| Crystal | Space group | System | Theory | Remark | Result | experimental value |
|---|---|---|---|---|---|---|
| CaPZr | P4/nmm, tetragonal | - | DFT-PBEsol | - | softest optical mode frequency at q = 0 (negative if unstable) 144.1 cm⁻¹; phonon-limited in-plane resistivity ρab at room temperature 14.16 micro-ohm cm; ρph(300 K) along c 155.8 micro-ohm cm; λe-ph 0.182; electron mean free path at room temperature 15.80 nm | - |
| RhTaZr2 | Cmmm, orthorhombic | - | r2SCAN+D3(BJ) | - | volume per atom 18.6 Å³ per atom | - |
| Al3BP3As | Pmm2 | - | mBEEF | - | volume per atom 18.5 Å³ per atom | - |
| elemental sulfur | P3221, trigonal | +0.75% axial strain in the [0001] direction | DSH | - | calculated bandgap 4.06 eV | unstrained S (Fddd): band gap = 2.5 eV |
| KPSr | F-43m, cubic | - | vdW-DF2 | - | Poisson's ratio (Voigt–Reuss–Hill average) 0.276; polycrystalline P-wave velocity 4.277 km/s; isotropic aggregate VS 2.378 km/s; Debye temperature ΘD from the average sound velocity 240.2 K | - |
| Cs2Te5 | C2/m, monoclinic | - | DFT (LDA) | - | volume per atom 38.2 Å³ per atom | - |
| AlGa2InP4 | I-4, tetragonal | - | DFT-PBEsol | - | static dielectric constant κ 12.5 | - |
| LaRu2Ga2B | P4/mmm | - | SevenNet-l3i5 (machine-learned potential) | - | shear modulus (VRH average) 50.45 GPa; VRH Young's modulus 133.1 GPa; c11 252.1 GPa; c12 98.08 GPa; c13 67.96 GPa; c33 166.1 GPa | - |
| Sc7InO12 | Pm | - | vdW-DF2 | - | calculated bandgap 2.77 eV | - |
| CoGa2Se4 | I-42m, tetragonal | at the lattice parameters of MnGa2Se4 | DFT (LDA) | - | maximum site-projected spin moment 1.941 Bohr magnetons | - |
| InGaS2 | I4/mcm | - | DFT-HSE06 | without LO-TO splitting | highest-frequency Γ mode without LO–TO splitting 401 cm⁻¹ | - |
| Br4Rb2Se | I4/mmm, tetragonal | +2% biaxial strain parallel to (110) | SevenNet-l3i5 (machine-learned potential) | - | total energy per atom referenced to zero strain 1.290 meV per atom; mean in-plane stress (negative in compression) 0.240 GPa | - |
| hcp metallic silver | - | shear strain of +6.75% between the [0001] and [11-20] directions | DFT (LDA) | - | N(E) within ~0.2 eV of EF 0.278 states/eV per atom; average band velocity magnitude at EF 13.07 10⁵ m/s; total energy per atom referenced to zero strain 5.701 meV per atom; σ_shear 1.900 GPa | - |
| hexagonal lanthanum sesquioxide | - | +1.6% biaxial strain parallel to (10-10) | DD-r2SCANH | - | calculated bandgap 5.96 eV | unstrained La2O3 (P-3m1): band gap = 5.4 eV (single crystal, optical absorption edge) |
| CaAl2S4 | I422 | - | DFT-HSE06 | - | calculated direct band gap 4.829 eV | CaAl2S4 (Fddd): optical gap = 4.83 eV (at 13 K, by optical absorption, on a single crystal) |
| CrLa2MoO8 | C2, monoclinic | +1% axial strain in the [001] direction | SevenNet-0 (machine-learned potential) | - | softest optical mode frequency at q = 0 (negative if unstable) 33.84 cm⁻¹ | - |
| CSi3 | P-4m2, tetragonal | - | PBEsol+D3(BJ) | - | N(E) within ~0.2 eV of EF 0.171 states/eV per atom; average band velocity magnitude at EF 4.388 10⁵ m/s; direction-averaged ωp 2.389 eV; intraband plasma energy for polarisation parallel to the basal plane 2.608 eV; product of resistivity and electron mean free path, averaged over directions 42.11 10⁻¹⁶ Ω m²; ρ0λ within the basal plane 34.98 10⁻¹⁶ Ω m² | - |
| NiAs-type CuSn | - | +1% biaxial strain parallel to (0001) | DFT-r2SCAN | - | volume per atom 18.8 Å³ per atom | unstrained CuSn (P63/mmc): volume = 19.33 Å³/atom (diffraction) |
| TiNb2AlC2 | P63/mmc | - | DFT-HSE06 | - | calculated bandgap 0.00 eV | - |
| As2Ga3InSb2 | R3m, rhombohedral | +1.5% biaxial strain parallel to (11-20) | DFT-r2SCAN | - | unit-cell edge length a 4.287 Å; c lattice constant 42.52 Å; crystallographic density Dx 5.345 g/cm³; average nearest-neighbour interatomic distance 2.571 Å; shortest As–X distance (X in the first shell) 2.476 Å; largest As–ligand distance in the first coordination shell 2.594 Å | - |
| MnO8Sn2Ti | Immm, orthorhombic | - | DFT-PBEsol | - | bulk modulus K 212 GPa | - |
| MgZnO2 | P4/nmm | 2 + 2 superlattice | optB88-vdW | - | calculated bandgap 2.07 eV | Mg0.5Zn0.5O (alloy): band gap = 4.5 eV (film, metastable solid solution) |
| Nb2P4TaW | Pmm2, orthorhombic | - | DFT-r2SCAN | - | λe-ph 0.326; electron mean free path at room temperature 5.604 nm | - |
| Cr4TaTi | F-43m, cubic | - | revTPSS | - | heat of formation -0.11 eV atom⁻¹ | - |